Formula; Symmetry; Case; Method; Remark; Result; experimental value
LiNbO3-type ZnTiO3; R3c; +0.75% shear strain between [0001] and [1-100]; PBEsol+DMFT; -; "largest long-lived d-shell local moment in the paramagnetic state 0.027 Bohr magnetons; largest equal-time local magnetic moment of any d shell 1.169 Bohr magnetons"; -
rhombohedral SnIn2Cu2Sb; R3m; -; PBEsol; doubtful; density of states within about 0.2 eV of the Fermi energy 0.329 states/eV per atom; -
Ni2CuAl4; C2/m; -; MS-B86bl; -; density of states within about 0.2 eV of the Fermi energy 0.337 states/eV per atom; -
trigonal BaGe4O9; P321; -; r2SCAN; -; V/N 13.3 Å^3/atom; BaGe4O9 (P3): volume 13.17 Å³/atom (diffraction)